## KLiTe [P4/nmm]
PET-OMAD-S (machine-learned potential) results
V/N: 29.0 Å³/atom
measured: volume 30.12 Å³/atom (diffraction)

## Ba₂SbVO₆ [I4/mmm]
PBE+U results
net magnetization: 0.00 μB per atom

## Au₂Bi [P6₃/mmc], P = 1 GPa
PBE+D3 results
N(E) within ~0.2 eV of E_F: 0.368 states/eV per atom

## CoCu [Pm-3m]
PET-OMat-S (machine-learned potential) results
energy relative to the P-6m2 phase: 111.0 meV/atom

## Nb₂WMo₂ [C2/m], uniaxial [010] strain of -1.2%
GGA-PBEsol results
N(E) within ~0.2 eV of E_F: 0.536 states/eV per atom
strain energy: 1.870 meV/atom
uniaxial stress σ (positive in tension): -2.853 GPa

## rhodochrosite (MnCO3) [R-3c], spins alternating (10-10) planes
PBEsol+U results
maximum site-projected spin moment: 4.647 Bohr magnetons
measured: MnCO3 (calcite, R-3c): ordered moment 5 μB (for Mn)

## ordered Cd₀.₅Zn₀.₅SnO₃ [R3], biaxially strained by -0.5% in the (0001) plane
GGA-PBEsol results
a-axis lattice constant: 5.388 angstrom
c-axis lattice parameter: 14.49 angstrom
crystal density: 6.991 g/cm³
average nearest-neighbor distance ⟨d_NN⟩: 2.061 angstrom
shortest O nearest-neighbour distance: 2.039 angstrom
longest center-to-vertex distance in the O coordination polyhedron: 2.286 angstrom

## ordered Si₂.₅Ge₀.₅C₂ [I-4m2], uniaxial [001] strain of +1%
GGA-PBEsol results
remark: doubtful: the k-mesh, or the interpolation on it, may be too coarse
N(E) within ~0.2 eV of E_F: 0.134 states/eV per atom

## tungsten mononitride [P6₃/mmc]
LDA results
Debye temperature from elastic constants: 433.0 K

## ordered TlCl₀.₅Br₀.₅ [P4/mmm]
GGA-PBEsol results
formation energy per atom: -0.91 eV per atom

## Pt3Ni3Sn2 [P-4m2], on the lattice of Pt3Ni3Pb2
LDA results
remark: doubtful
N(E) within ~0.2 eV of E_F: 0.406 states/eV per atom

## SrPbSn2O6 [I-42m]
GGA-PBE results
remark: doubtful: it includes the strain energy of another functional's geometry
formation energy per atom: -1.64 eV per atom

## SnSi3O8 [C2/m], -2% biaxial strain in the (010) plane
GGA-PBE results
theoretical bandgap: 3.27 eV

## ordered FeSe₀.₂₅Te₀.₇₅ [P-6m2]
AM05 results
remark: doubtful: it includes the strain energy of another functional's geometry
formation energy per atom: 0.05 eV per atom

## Zr₂CrN [P6₃/mmc]
GGA-PBEsol results
formation energy per atom: -0.68 eV per atom

## ordered Sc₀.₆Al₀.₄N [R-3m], biaxially strained by +2% in the (11-20) plane
SevenNet-0 (machine-learned potential) results
strain energy: 10.46 meV/atom
average in-plane stress (tensile positive): 7.997 GPa

## Pd2Fe3 [R-3m]
EAM (force field) results
elastic constant C44: 43.59 GPa

## ordered Sn₀.₂Si₀.₈C [R3m], uniaxial [0001] strain of +1.6%
GFN1-xTB (tight binding) results
directionally averaged hole effective mass (harmonic mean): 1.134 m₀
strain energy: 3.628 meV/atom
uniaxial stress σ (positive in tension): 6.204 GPa

## hcp rhenium, under uniaxial strain of +1.6% in the [1-100] direction, other dimensions fixed
EAM (force field) results
min. optical phonon freq. at Γ (imag. as negative): 126.6 cm⁻¹

## ordered In₀.₂₅Ga₀.₂₅Al₀.₅P [P3m1], (0001) biaxial strain, ε_∥ = +3%, ε_⊥ = 0
GW (G₀W₀@PBE) results
theoretical direct gap E_g,dir: 1.579 eV

## RhCo [Cmmm]
LDA results
theoretical bandgap: 0.00 eV

## TaNiAl2 [I4/mmm], at 3 GPa
r²SCAN results
N(E) within ~0.2 eV of E_F: 0.742 states/eV per atom
Fermi-surface average of v_F: 2.878 10⁵ m/s

## CaIr₂ [Fd-3m], same cell size and shape as SrIr₂
r²SCAN results
theoretical bandgap: 0.00 eV
measured: unstrained CaIr2 (C15, Fd-3m): band gap 0 eV (a metal, no gap)

## WNi₂Al [Fm-3m]
GGA-PBE results
incompressibility: 212 GPa

## SnPbSi₆ [R3m]
PET-MAD-S 1.6 (machine-learned potential) results
elastic constant C44: 33.15 GPa
Hill-averaged Poisson ratio: 0.270
aggregate compressional wave velocity V_P: 5.282 km s⁻¹
transverse wave speed c_T in a polycrystalline solid: 2.965 km s⁻¹
Debye temperature from elastic constants: 340.7 K

## TlAl₂P₃ [I-4m2]
GGA-PBE results
elastic constant C13: 52.12 GPa
elastic constant C33: 100.2 GPa
elastic constant C44: 48.92 GPa
Hill-averaged Poisson ratio: 0.269
aggregate compressional wave velocity V_P: 5.344 km s⁻¹
transverse wave speed c_T in a polycrystalline solid: 3.005 km s⁻¹

## ordered NiGe₀.₅Si₀.₅ [P2₁/m], biaxially strained by +2.4% in the (001) plane
GGA-PBEsol results
a-axis lattice constant: 5.354 angstrom
lattice constant b: 3.452 angstrom
c-axis lattice parameter: 5.515 angstrom
crystal density: 7.107 g/cm³
average nearest-neighbor distance ⟨d_NN⟩: 2.308 angstrom
shortest Si nearest-neighbour distance: 2.283 angstrom

## Al₃V₂As₃ [R32], ferromagnetic
MS2 results
net magnetization: 0.38 μB per atom

## NiNbMo₂ [Fm-3m]
GGA-PBE results
DOS at the Fermi level: 1.716 states/eV per atom
G_VRH: 41.83 GPa
E_VRH: 117.7 GPa
elastic constant C11: 229.1 GPa
elastic constant C12: 199.4 GPa
elastic constant C44: 81.12 GPa

## CuCrF₅ [Pnma]
r²SCAN results
net magnetization: 0.57 μB per atom

## CuZnO₂ [P-4m2]
GGA-PBE results
min. optical phonon freq. at Γ (imag. as negative): 72.71 cm⁻¹

## NaBiTi2O6 [P4mm], +1% biaxial strain in the (001) plane
PW91 results
remark: doubtful
directionally averaged hole effective mass (harmonic mean): 1.557 m₀